| Compound | Space group | Case | Theory | Result | experimental value |
|---|---|---|---|---|---|
| InGa3AlPAs4 | Cm | - | MACE-MPA-0 (machine-learned potential) | formation energy -0.36 eV/atom | - |
| CuCrTiS4 | Imma | -0.5% biaxial strain in the (100) plane | PBEsol | calculated band gap 0.00 eV | - |
| 1T-PtTe2 | - | - | PBE+D3(BJ) | volume 24.1 Å³/atom | volume 24.43 Å³/atom (diffraction) |
| InAlN2 | P3m1 | at 10 GPa | HSE06@PBE | calculated smallest direct gap 2.248 eV | Al0.5In0.5N (alloy, wurtzite, P63mc): optical gap 2.56 eV (film, sputtered on sapphire, degenerate n-type 10^20-10^21 cm-3, Burstein-Moss shifted) |
| FeCrO4 | - | two-dimensional crystal, in-plane uniaxial ε = +3%, ⊥ shortest lattice translation, other dimensions kept constant | PBEsol | density of states within about 0.2 eV of the Fermi level 0.992 states/eV per atom; spin polarisation near the Fermi level -20.97 %; largest spin moment on one atom 1.995 μB; energy relative to the unstrained cell 7.164 meV/atom; uniaxial stress, positive in tension 3.610 N/m | - |
| MoCoSi | #38 | uniaxial strain ∥ [001]: +0.5% | PBEsol | longest distance from Mo to its first shell of neighbours 2.915 Å; mean transverse strain -0.126 % | - |
| Hg2Cd3S4Se | R3m | - | r2SCAN | calculated band gap 0.28 eV | - |
| K5AgS3 | #189 | (0001)-plane biaxial strain: +1.5% | PBEsol | volume 33.0 Å³/atom | - |